Ag2CdO2 (P41212) / r2SCAN meta-GGA / magnetization M 0.00 μB/atom
BaSi(PO4)2 (C2/m) / HSE06 hybrid DFT / magnetization M 0.00 μB/atom
BaBiBS₄ (P2₁/m, no. 11) / r2SCAN+rVV10 / magnetization M 0.00 μB/atom
HgBF₄ (C2, no. 5) / r2SCAN meta-GGA / magnetization M 0.00 μB/atom
CsLaS₂ (P3̄m1, no. 164) / r2SCAN+rVV10 / magnetization M 0.00 μB/atom
Ti₅NbSb₂ (P4̄m2, no. 115) / DFT (PBE) / magnetization M 0.00 μB/atom
BaMnO₂ (C2/c, no. 15) / r2SCAN+U / magnetization M 0.00 μB/atom
RbY₂F₇ (Cmmm, no. 65) / HSE06 hybrid DFT / magnetization M 0.00 μB/atom
Ca₂MnGe₂ (P4/mbm, no. 127) / DFT (PBE) / magnetization M 0.00 μB/atom
La₂RhSn₄ (Amm2, no. 38) / r2SCAN meta-GGA / magnetization M 0.00 μB/atom
Ag₂MnCl₆ (P3̄1m, no. 162) / r2SCAN+U / magnetization M 0.33 μB/atom
elpasolite Rb₂KScF₆ / HSE06 hybrid DFT / magnetization M 0.00 μB/atom
AlSi₄C₄N (P3m1, no. 156) / HSEsol / magnetization M 0.00 μB/atom
SrAl2O(BO3)2 (R32) / r2SCAN meta-GGA / magnetization M 0.00 μB/atom
iron palladium (I4₁/amd, no. 141) / r2SCAN meta-GGA / magnetization M 1.76 μB/atom; vs expt.: Fe0.5Pd0.5 (alloy, Fm-3m): saturation moment per atom 1.586 μB
La₂FeRhO₆ (P2₁/c, no. 14) / DFT (PBE) / magnetization M 0.00 μB/atom
CoThI₄Br₂ (C2, no. 5) / r2SCAN+U (remark: the magnetic order is undecided) / magnetization M 0.00 μB/atom
Ta₂O₃Cl₄ (C2/m, no. 12) / r2SCAN+D4 / magnetization M 0.00 μB/atom
pseudobrookite ferric titanate / DFT (PBE) / magnetization M 0.00 μB/atom
CdAl2Se4 (Fd-3m) / r2SCAN+rVV10 / magnetization M 0.00 μB/atom
iron phosphate (C222₁, no. 20) / r2SCAN+U / magnetization M 0.00 μB/atom
AgNdSe₂ (P4̄2₁m, no. 113) / r2SCAN+rVV10 (remark: 4f moments left out) / magnetization M 0.00 μB/atom
Ta₃Os₅ (P4/mmm, no. 123) / DFT (PBE) / magnetization M 0.00 μB/atom
Mn₄FeGe (I4₁/amd, no. 141) / r2SCAN meta-GGA / magnetization M 0.00 μB/atom